{"formula": "GaV5", "sg": "P2/m", "xc": "r2SCAN+D3(BJ)", "average volume per atom [Å³/atom]": 13.1}
{"formula": "Zn2Tm", "sg": "Imma", "xc": "SevenNet-0 (machine-learned potential)", "average volume per atom [Å³/atom]": 19.5, "experiment": "volume = 19.50 Å³/atom (diffraction)"}
{"formula": "In2Al3AsSb4", "sg": "R3m", "xc": "LDA", "average volume per atom [Å³/atom]": 29.2}
{"formula": "Al4Ni3Rh", "sg": "Im-3m", "xc": "HSE06", "average volume per atom [Å³/atom]": 12.2}
{"formula": "Zr2S", "sg": "P-3m1", "xc": "r2SCAN", "average volume per atom [Å³/atom]": 20.3}
{"formula": "GeSiC2", "sg": "P-4m2", "case": "+1% isotropic strain within the (001) plane", "xc": "PBEsol", "average volume per atom [Å³/atom]": 11.2}
{"formula": "CsBeBrCl2", "sg": "Cc", "case": "-1.2% uniaxial strain along [100]", "xc": "PBEsol", "average volume per atom [Å³/atom]": 31.0}
{"formula": "Ca2ClFAt2", "sg": "P-4m2", "xc": "HSE06+D3", "average volume per atom [Å³/atom]": 29.6}
{"formula": "ZnNiPdCa2", "sg": "Imm2", "case": "+1.5% isotropic strain within the (001) plane", "xc": "HSE06", "average volume per atom [Å³/atom]": 21.0}
{"formula": "BiAlPAs", "sg": "P-4m2", "xc": "HSE06", "average volume per atom [Å³/atom]": 27.5}
{"formula": "InNaRb2ICl3", "sg": "Pm", "xc": "r2SCAN", "average volume per atom [Å³/atom]": 35.5}
{"formula": "PdNiCo4Y6", "sg": "I4/mmm", "case": "+1.2% axial strain in the [100] direction", "xc": "PBEsol", "average volume per atom [Å³/atom]": 18.6}